DFT results

DFT-r2SCAN predicts that GaTaMn2 (Fm-3m) has a calculated band gap of 0.00 eV. r²SCAN+rVV10 predicts that CsN3 (C2/m) has a crystallographic density Dx of 3.64 g/cm³, a formation energy with respect to competing phases of 6 meV atom⁻¹ and a crystal binding energy relative to isolated atoms of 4.04 eV/atom. In experiments on CsN3 (I4/mcm), the density is 3.5 g/cm³ (approximate). r²SCAN+rVV10 gives HgTl2SiTe4 (I-42m) a crystallographic density Dx of 7.58 g/cm³, a formation energy with respect to competing phases of -26 meV atom⁻¹ and a crystal binding energy relative to isolated atoms of 2.79 eV/atom. When HgTl2SiTe4 (I-42m) is measured, the density is 7.687 g/cm³ (tetragonal, X-ray density). rev-vdW-DF2 predicts that IrBiS3 (R-3) has an E_f of -0.34 eV/atom. DFT-HSE06 gives KNaAl2S4 (P21) a calculated direct gap Eg^dir of 4.73 eV. DFT-r2SCAN gives K2CsP (P6_3mc) a volume per atom of 38.7 Å^3/atom. spin-polarised G0W0 from HSE06 gives CrInO3 (R3c) (start: HSE06) an energy of the lowest unoccupied d state relative to the CBM (G0W0 on HSE06) of 0.94 eV. DFT-r2SCAN gives LuLiSi2N4 (P2_1) an E_f of -1.40 eV/atom. r²SCAN+D4 predicts that P3O4F5 (P1) has a crystallographic density Dx of 2.41 g/cm³ and a formation energy with respect to competing phases of 34 meV atom⁻¹. DFT-r2SCAN predicts that Ni3Ge (I4/mmm) (remark: the magnetic order is undecided) has a site magnetic moment (max.) of 0.32 μB, a saturation magnetisation μ_0M_s of 0.18 T, an absolute value of the spin polarization at EF of 61 % and an energy of the lowest non-ferromagnetic order relative to the ferromagnetic state of 3 meV per magnetic atom. PBEsol+DMFT at 600 K with a fixed double counting gives Co2Ta3B3Te (C2/m) (double counting: fixed, kelvin: 600) a percentage of magnetic-ion-derived states at the poorer edge of the DMFT gap Eg, reported as 0 if Eg is zero or set by a wide band of 0.0 %. r²SCANh predicts that monoclinic double perovskite MoCaSr2O6 has a calculated band gap of 3.62 eV. In experiments on it, the band gap is 2.7 eV (powder, diffuse reflectance). DFT-r2SCAN gives RbNaSi2H6 (R-3) a net spin moment of 0.00 μ_B/atom. DFT-r2SCAN predicts that In2ZnRbP3 (P4_2/mmc) has a volume per atom of 26.1 Å^3/atom. r²SCAN+U gives MoMnCa2O6 (R-3) a site magnetic moment (max.) of 4.00 μB, a saturation magnetisation μ_0M_s of 0.30 T and an energy of the lowest non-ferromagnetic order relative to the ferromagnetic state of -30 meV per magnetic atom. an optimally tuned hybrid (PBE-based) predicts that ScKSe2 (R-3m) has a SR exact-exchange weight from optimal tuning of 34.5 % and a spread of the WF selected for tuning of 2.47 Å².